Simulation summary

3C-silver; vdW-DF3-opt2; unit-cell edge length a 4.096 Å [expt.: a = 4.086 Å (fcc)]
hydrogen trititanate (No. 12); SCAN; unit-cell edge length a 15.965 Å; b-axis lattice constant 3.732 Å; c lattice constant 9.408 Å; unit cell parameter beta 98.81 deg